DFT results

crystal, space group, measured, theory, result
scandium aluminate perovskite, -, -, B3LYP, c33 411 GPa; c44 118 GPa; c66 158 GPa
chalcopyrite ZnGeP2, I-42d, "band gap 2.0 eV (single crystal, absorption edge and electroreflectance)", PBE0, computed band gap Eg 2.58 eV
orthorhombic silver sulfate, #70, "a = 5.82 Å (oF56, on the paper's own axes)", revTPSS, a-axis lattice constant 5.520 Å; b lattice parameter 11.214 Å; cell length c 12.473 Å
monoclinic cerium phosphate (CePO4), #14, "shear modulus 58 GPa (polycrystal), Young's modulus 150 GPa (polycrystal)", HSE06+D3, aggregate shear modulus 58.9 GPa; polycrystalline Young's modulus E 153 GPa; ν (polycrystalline) 0.296; c11 269 GPa; c12 74.6 GPa; c13 73.4 GPa
orthorhombic strontium thiogallate (SrGa2S4), #70, -, DFT-HSE06, formation energy -1.32 eV atom⁻¹
monoclinic EuKSiS4, #4, -, rev-vdW-DF2, magnetic moment per atom 0.86 μ_B/atom
skutterudite Ru4LaP12, -, -, rev-vdW-DF2, c33 301 GPa; c44 103 GPa; c66 103 GPa
tetragonal RhTi, #123, -, vdW-DF2, magnetic moment per atom 0.00 μ_B/atom
tetragonal bismuth oxyiodide, #129, -, "r2SCAN, corrected for spin-orbit coupling", formation energy -0.89 eV atom⁻¹
NaOsO3, Pnma, "a = 5.383, b = 7.576, c = 5.324 Å (powder, X-ray diffraction at ambient conditions, on the paper's own axes)", BEEF-vdW, a-axis lattice constant 5.442 Å; b lattice parameter 7.655 Å; cell length c 5.383 Å
chalcopyrite zinc tin arsenide, -, formation enthalpy -58.6 kJ/mol, revPBE, formation energy -0.17 eV atom⁻¹
fluorite-type lead fluoride, -, band gap 5.0 eV (cubic), HSEsol, computed band gap Eg 5.60 eV
chalcopyrite ZnSnP2, I-42d, -, revPBE+D3, aggregate shear modulus 39.8 GPa; polycrystalline Young's modulus E 101 GPa; ν (polycrystalline) 0.274; c11 108 GPa; c12 57.8 GPa; c13 57.5 GPa
Ba3V4O13, C2/c, volume 16.68 Å³/atom (diffraction), r2SCAN0, mean atomic volume 16.7 Å³/atom
LaAgSb2, P4/nmm, -, BEEF-vdW, formation energy -0.72 eV atom⁻¹
orthorhombic cesium lead bromide, -, volume 39.83 Å³/atom (diffraction), r2SCAN+rVV10, mean atomic volume 39.1 Å³/atom
C14 Al2Hf, #194, a = 5.244 Å (MgZn2 type (C14)), BLYP, a-axis lattice constant 5.296 Å; cell length c 8.792 Å
rhombohedral TbRbSe2, #166, -, DFT-PBEsol, formation energy -1.74 eV atom⁻¹
CdCl2-type nickel chloride, -, formation enthalpy -315.8 kJ/mol (298 K), DFT-PBEsol, formation energy -0.68 eV atom⁻¹
tetragonal silver aluminum telluride (AgAlTe2), #122, "band gap 2.27 eV (chalcopyrite, direct)", "HSE06, corrected for spin-orbit coupling", computed band gap Eg 1.89 eV
NiAs-type SnPt, #194, "formation enthalpy -117 kJ/mol (give or take 0.022, at 298 K, by direct calorimetry)", BLYP, formation energy -0.50 eV atom⁻¹
naquite (iron monosilicide), -, -, PBE0, mean atomic volume 11.3 Å³/atom
tetragonal AuCsI3 perovskite, -, "a = 8.284, c = 12.092 Å (tetragonal distorted perovskite, powder X-ray diffraction)", BLYP, a-axis lattice constant 8.890 Å; cell length c 13.151 Å
monoclinic Ti3Nd2BaO10, #11, -, RPBE, a-axis lattice constant 7.833 Å; b lattice parameter 7.720 Å; cell length c 14.721 Å; beta 97.52 °